Computed values

Formula  Symmetry  System  Functional  Remark  Result  lab value
Sc2N (11-20) surface  P63mc  9.6 Å thin film  r²SCAN+D3(BJ)  -  electron work function 3.12 eV  -
high-temperature tetragonal niobium oxyphosphate  -  -  DSH  -  calculated largest gap near E_F 6.208 eV; calculated HOMO-LUMO energy gap ΔE_HL 6.208 eV  -
Mg2Pd8Zn  P4/mmm  Pt atom occupying a Pd lattice site (site 1 of 3), site fraction 1/32  r2SCAN  -  unit-cell parameter a 3.959 Å; c-axis lattice parameter 10.90 Å; mean dopant-site bond length (CN = 12) 2.777 Å; ΔV_atom/V_atom -0.004 %  -
LaTiPt2Zn (100) surface  I-4m2  8.1 Å thin film  r2SCAN  -  electronic density of states near the Fermi level (within about 0.2 eV) 1.052 states/eV per atom  -
Fr3K2AgP2  R-3m  -  PET-MAD-S 1.6 (machine-learned potential)  -  c44 4.48 GPa; largest normal-mode wavenumber at the simulation cell's Brillouin-zone center 265.0 cm⁻¹; Poisson's ratio (Voigt–Reuss–Hill average) 0.360; aggregate compressional wave velocity V_P 2.405 km/s; shear sound speed (polycrystalline) 1.125 km/s; Debye temperature Θ_D from the average sound velocity 114.1 K  -
NbRh  Pmma  Cu atom occupying a Rh lattice site (site 1 of 2), site fraction 1/12  rev-vdW-DF2  -  electronic density of states near the Fermi level (within about 0.4 eV) 0.877 states/eV per atom  -
NbPt6Ni2  -  (100)-oriented slab, ≈11-Å-thick layer with the outermost Pt substituted by Pd, indices in the ordered crystal's lattice basis  optB88-vdW  -  electron work function 4.91 eV  -
Sc2IrCo  Fm-3m  (110) surface, 4.4 Å film  PBEsol+DMFT  -  maximum long-time d-shell magnetic moment in the paramagnetic phase 0.602 μ_B; max. instantaneous d moment 1.504 μ_B; quasiparticle mass enhancement 1.540  -
CrSb3S8  R-3m  -  mBEEF  -  calculated electronic band gap 0.00 eV  -
Ti3Ru2Cu  P4/mmm  neutral Cu-on-Ti antisite (next to 8 Ru), 24-atom cell, from the pure elements  SevenNet-0 (machine-learned potential)  -  formation energy E_f 1.51 eV  -
ScSbSe3  P21/m  2D form, number of layers: 1  HSE06+D3  -  calculated electronic band gap 1.29 eV  -
YCr2O6  P-31m  (11-20) surface, 9.8 Å film  r2SCAN  -  average distance from each atom to its closest neighbor 1.819 Å; slab thickness between the outermost nuclei 9.140 Å; separation of the closest pair of atoms 1.613 Å  -
Zn2Se3O  Pn-3m  -  r2SCAN  -  ρ 5.791 g/cm^3; average distance from each atom to its closest neighbor 2.614 Å; unit-cell parameter a 6.037 Å; average bond length from O to its 4 closest atoms 2.614 Å; average bond length from Se to its 4 closest atoms 2.614 Å  -
YSI  Pmmn  2D form, 2-layer slab  LDA  -  CBM depth below vacuum 4.15 eV  -
ZrNbSi2As2  P4mm  neutral Si self-interstitial, periodic cell with 24 atoms  r2SCAN  -  maximum host-atom displacement Δr_max 0.269 Å  -
tantalum arsenide  I41md  Si atom occupying an As lattice site, site fraction 1/18  HSE06  -  calculated HOMO-LUMO energy gap ΔE_HL 0.000 eV  -
Pt2Al  Pnma  -  LDA  -  electronic density of states near the Fermi level (within about 0.4 eV) 0.367 states/eV per atom  -
YScN2 (001) surface  I41/amd  7.0 Å thin film  TASK  -  VBM depth below vacuum 2.86 eV  -
TiSn3S2Se6  P3m1  neutral Ti-on-Sn antisite (site 2 of 3), 36-atom cell  r²SCAN+D3(BJ)-ATM  -  net magnetic moment of the simulation cell (spin only) 0.061 μ_B; maximum local spin moment 0.042 μ_B  -
Pd4Cu3Sn2  C2/m  -  r2SCAN  -  average bond length from Sn to its 12 closest atoms 2.781 Å  -
Y2MnSe4  I41/amd  In substituting for Mn, 1 in 4  PBEsol  -  substitution energy E_sub -0.19 eV  -
sulfur trioxide  P21/c  -  r²SCAN+rVV10  -  unit-cell parameter a 6.056 Å; lattice parameter b 4.031 Å; c-axis lattice parameter 8.864 Å  a = 6.2, b = 4.06, c = 9.31 Å (X-ray diffraction, on the paper's own axes)
KMgSbBr2Cl4  C2  -  PBEsol  -  calculated electronic band gap 3.18 eV  -
sodium metathioborate  R-3c  Te atom occupying a S lattice site (2-fold site), site fraction 1/24  HSE06  -  unit-cell parameter a 15.24 Å; c-axis lattice parameter 7.661 Å; mean dopant-site bond length (CN = 2) 2.152 Å; ΔV_atom/V_atom 2.752 %  -
Hg2B23P10As10Sb5  C2  long dopant–dopant distance  CHGNet 0.3.0 (machine-learned potential)  doubtful: the cells may differ in a second way, such as a distortion that only some of them made, so their differences needn't come from the stated change  E(pair) − E(isolated defects) 0.655 eV  -
Ti2NbZn  I4/mmm  (100) surface, 5.9 Å film  TM  -  electron work function 3.98 eV  -
V3C2  Cmcm  Fe atom occupying a vanadium lattice site (4-fold site), site fraction 1/18  vdW-DF-cx  -  electronic density of states near the Fermi level (within about 0.4 eV) 0.599 states/eV per atom  -
WPd9Zn2  P4/mmm  Pt substituting for Pd (site 2 of 4), 1 in 36  HSE06  -  substitution energy E_sub 0.00 eV  -
VHf2TaC4  R-3m  -  PBEsol  -  mean atomic volume 11.0 Å^3/atom  -
TaCrAlC (11-20) surface  P-6m2  6.0 Å thin film  r2SCAN  -  surface energy per unit area 2.60 J m-2  -
RuCuZn2  P4/mmm  neutral Cu monovacancy, 32-atom supercell, elemental reference states  r2SCAN  -  formation energy E_f 0.90 eV  -
ZrMnP (010) surface  Pnma  5.4 Å thin film  PBEsol  -  electronic density of states near the Fermi level (within about 0.2 eV) 0.791 states/eV per atom; spin polarization P close to the Fermi level -16.04 %; maximum local spin moment 2.836 μ_B  -